Calculations on A15 V3Au (space group Pm-3n) (-0.5% uniaxial strain along [001]) with MS-PBEl yield a density of states N(E) averaged over approximately EF ± 0.2 eV of 1.573 states/eV per atom, an E_strain of 0.341 meV/atom and an axial stress under uniaxial loading (tensile positive) of -1.303 GPa. With TASK, we obtain for Pb2Si7C (space group R3m) (on the lattice of Sn2Si7C) a density of states N(E) averaged over approximately EF ± 0.2 eV of 0.117 states/eV per atom. With PBEsol, we obtain for KAlSe2 (space group I4/mcm, tetragonal) (+2.4% biaxial strain in the (001) plane, other dimensions held) a median photon energy hν for optical transitions of 5.797 eV, an E_strain of 4.824 meV/atom and a ⟨σ∥⟩ (tension positive) of 1.232 GPa. With r²SCAN, we obtain for La2Ni3MnSi4 (space group P-4m2, tetragonal) (on the lattice of La2Ni3MnGe4) a bulk elastic modulus of 87 GPa. Calculations on CaPb3 (space group Pm-3m, cubic) with MACE-MPA-0 (machine-learned potential) yield a G_Hill of 14.90 GPa, a VRH-averaged elastic modulus E of 39.24 GPa, a C11 of 50.19 GPa, a C12 of 28.32 GPa, a C44 of 18.34 GPa and a ν (Hill average) of 0.316. Calculations on SrPbTeO6 (space group P312) with MACE-MPA-0 (machine-learned potential) yield a volume per atom of 16.0 Å3/atom. With HSE06, we obtain for Hf3NbFe4 (space group P4/mmm, tetragonal) a magnetic moment of 0.19 Bohr magnetons per atom. Calculations on Mo2WN (space group P63/mmc) with SevenNet-0 (machine-learned potential) yield a frequency of the lowest Γ-point optical mode (negative values denote imaginary frequencies) of 40.39 cm^-1. Calculations on TiSn2S5Se (space group Cm) with HSE06+D3 yield a volume per atom of 22.8 Å3/atom. With HSE06+D3, we obtain for alpha-CF4 a calculated minimum direct energy gap of 11.86 eV. Calculations on La2AsSe (space group P4/mmm, tetragonal) with LDA (remark: doubtful: it includes the strain energy of another functional's geometry) yield a total energy with respect to the Pmmn-ordered phase of -0.688 meV/atom. With r²SCAN, we obtain for RbICl2 (space group P63/mmc) a calculated minimum direct energy gap of 2.557 eV. With rev-vdW-DF2, we obtain for Na2PdCl6 (space group R-3) a frequency of the lowest Γ-point optical mode (negative values denote imaginary frequencies) of 46.97 cm^-1. With MACE-MPA-0 (machine-learned potential), we obtain for Sr2Mo2NO5 (space group P4/mmm) a G_Hill of 60.51 GPa, a VRH-averaged elastic modulus E of 159.6 GPa, a C11 of 214.9 GPa, a C12 of 116.1 GPa, a C13 of 95.97 GPa and a C33 of 276.4 GPa. Calculations on Na6AsPS8 (space group Pm, monoclinic) (-2% uniaxial strain along [001]) with r2SCAN+rVV10 (remark: doubtful) yield a conduction-band effective mass of 2.01 m0. Calculations on Mg2TiSiN4 (space group Pmn2_1, orthorhombic) (+1.5% biaxial strain in the (001) plane, other dimensions held) with PBEsol yield an E_strain of 5.941 meV/atom and a ⟨σ∥⟩ (tension positive) of 5.565 GPa. With HSE06, we obtain for ordered TiPtSe3.5Te0.5 (space group P3m1, trigonal) a calculated band gap Eg of 0.00 eV. With SevenNet-l3i5 (machine-learned potential), we obtain for Cu2CrCl6 (space group R3, rhombohedral) (remark: doubtful: it includes the strain energy of another functional's geometry) an enthalpy of formation of -0.74 eV atom⁻¹. With PET-MAD-S 1.6+D3(BJ) (machine-learned potential), we obtain for HBr3 (space group P2_1/m, monoclinic) a volume per atom of 28.4 Å3/atom. Calculations on MnCo2Ni5 (space group Cmmm) with SCAN yield a magnetic moment of 1.31 Bohr magnetons per atom. Experimentally, TiPdGe (P-62m) has a volume of 15.52 Å³/atom (293 K, diffraction). With SevenNet-0 (machine-learned potential), we obtain for TiPdGe (space group Pnma, orthorhombic) a volume per atom of 15.8 Å3/atom. With EAM (force field), we obtain for Ni6Cu5Al (space group Immm) (+1% uniaxial strain along [010]) a volume per atom of 11.6 Å3/atom. With SCAN, we obtain for Ni9Al2Si (space group P4/mmm, tetragonal) (at 1.5 GPa) a density of states N(E) averaged over approximately EF ± 0.4 eV of 0.867 states/eV per atom. With SCAN+rVV10, we obtain for YAg2Ga2 (space group I4/mmm, tetragonal) (at 5 GPa) a density of states N(E) averaged over approximately EF ± 0.2 eV of 0.477 states/eV per atom.